DFT results

Q: What does HSE06 hybrid DFT give for NbO4Ta (I41, #80)?
A: The bulk modulus in HSE06 is 247 GPa, the shear modulus in HSE06 is 99 GPa and the Young's modulus in HSE06 is 262 GPa.

Q: What does HSE06 hybrid DFT give for O8SnZr3 (P1, #1)?
A: The bulk modulus in HSE06 is 205 GPa, the shear modulus in HSE06 is 88 GPa and the Young's modulus in HSE06 is 232 GPa.

Q: What does HSE06 hybrid DFT give for CdMgP4Sn2 (I-4, #82)?
A: The bulk modulus in HSE06 is 64 GPa, the shear modulus in HSE06 is 31 GPa and the Young's modulus in HSE06 is 81 GPa.

Task: estimate the HSE06 hybrid DFT result for Ga4In2O9 (P-3c1, #165).
Answer: bulk modulus in HSE06 213 GPa, shear modulus in HSE06 85 GPa and Young's modulus in HSE06 224 GPa

Q: What does HSE06 hybrid DFT give for Mg2N2Sr (P-3m1, #164)?
A: The bulk modulus in HSE06 is 103 GPa, the shear modulus in HSE06 is 77 GPa and the Young's modulus in HSE06 is 186 GPa.

Task: estimate the HSE06 hybrid DFT result for double perovskite O6SbScSr2 (P21/c, #14).
Answer: bulk modulus in HSE06 159 GPa, shear modulus in HSE06 91 GPa and Young's modulus in HSE06 229 GPa

Task: estimate the HSE06 hybrid DFT result for F5SrY (C2/c, #15).
Answer: bulk modulus in HSE06 77 GPa, shear modulus in HSE06 26 GPa and Young's modulus in HSE06 70 GPa

Task: estimate the HSE06 hybrid DFT result for InO4Ru (P21/c, #14).
Answer: bulk modulus in HSE06 206 GPa, shear modulus in HSE06 90 GPa and Young's modulus in HSE06 235 GPa

Task: estimate the HSE06 hybrid DFT result for Cd2GeS4 (I-42m, #121).
Answer: bulk modulus in HSE06 34 GPa, shear modulus in HSE06 15 GPa and Young's modulus in HSE06 40 GPa

Task: estimate the HSE06 hybrid DFT result for chalcopyrite silver aluminum ditelluride.
Answer: bulk modulus in HSE06 45 GPa, shear modulus in HSE06 18 GPa and Young's modulus in HSE06 48 GPa

Task: estimate the HSE06 hybrid DFT result for Mo2O6Ta (P42/mnm, #136).
Answer: bulk modulus in HSE06 246 GPa, shear modulus in HSE06 82 GPa and Young's modulus in HSE06 221 GPa

Q: What does HSE06 hybrid DFT give for Hf2AlN MAX phase (P63/mmc)?
A: The bulk modulus in HSE06 is 167 GPa, the shear modulus in HSE06 is 124 GPa and the Young's modulus in HSE06 is 298 GPa.

Task: estimate the HSE06 hybrid DFT result for zinc-blende ZnS (F-43m, #216).
Answer: bulk modulus in HSE06 75 GPa, shear modulus in HSE06 35 GPa and Young's modulus in HSE06 90 GPa
Experimentally, ZnS (F-43m) has a bulk modulus of 77.1 GPa (sphalerite, 298 K, adiabatic), a shear modulus of 33 GPa (cubic, polycrystal, 293 K, isotropic average from single-crystal data) and a Young's modulus of 74.5 GPa (Cleartran grade).

Task: estimate the HSE06 hybrid DFT result for Cd4S3Se (P-43m, #215).
Answer: bulk modulus in HSE06 57 GPa, shear modulus in HSE06 18 GPa and Young's modulus in HSE06 49 GPa

Task: estimate the HSE06 hybrid DFT result for CuSbS (Pnma).
Answer: bulk modulus in HSE06 55 GPa, shear modulus in HSE06 26 GPa and Young's modulus in HSE06 67 GPa

Task: estimate the HSE06 hybrid DFT result for Cu3NdS3 (P-31m, #162).
Answer: bulk modulus in HSE06 75 GPa, shear modulus in HSE06 36 GPa and Young's modulus in HSE06 93 GPa

Q: What does HSE06 hybrid DFT give for MgS2Zn (P-4m2, #115)?
A: The bulk modulus in HSE06 is 66 GPa, the shear modulus in HSE06 is 26 GPa and the Young's modulus in HSE06 is 70 GPa.

Task: estimate the HSE06 hybrid DFT result for iridarsenite (IrAs2) (P21/c).
Answer: bulk modulus in HSE06 178 GPa, shear modulus in HSE06 117 GPa and Young's modulus in HSE06 288 GPa

Task: estimate the HSE06 hybrid DFT result for magnesium carbodiimide (MgCN2) (R-3m, #166).
Answer: bulk modulus in HSE06 104 GPa, shear modulus in HSE06 32 GPa and Young's modulus in HSE06 86 GPa

Q: What does HSE06 hybrid DFT give for Al3N4Sc (Amm2, #38)?
A: The bulk modulus in HSE06 is 190 GPa, the shear modulus in HSE06 is 88 GPa and the Young's modulus in HSE06 is 229 GPa.

Task: estimate the HSE06 hybrid DFT result for LuO6TaTi (P21/c, #14).
Answer: bulk modulus in HSE06 161 GPa, shear modulus in HSE06 77 GPa and Young's modulus in HSE06 199 GPa

Task: estimate the HSE06 hybrid DFT result for Mg3MoO6 (R3, #146).
Answer: bulk modulus in HSE06 143 GPa, shear modulus in HSE06 75 GPa and Young's modulus in HSE06 191 GPa

Q: What does HSE06 hybrid DFT give for Nd2Sn2O7 (Fd-3m)?
A: The bulk modulus in HSE06 is 182 GPa, the shear modulus in HSE06 is 96 GPa and the Young's modulus in HSE06 is 245 GPa.
Experiment gives Nd2Sn2O7 (Fd-3m) a bulk modulus of 199 GPa (polycrystal, ultrasonic resonance).

Task: estimate the HSE06 hybrid DFT result for mullite-type BiMn2O5.
Answer: bulk modulus in HSE06 140 GPa, shear modulus in HSE06 74 GPa and Young's modulus in HSE06 190 GPa
Experimentally, it has a bulk modulus of 138 GPa (synchrotron powder XRD in diamond anvil cell).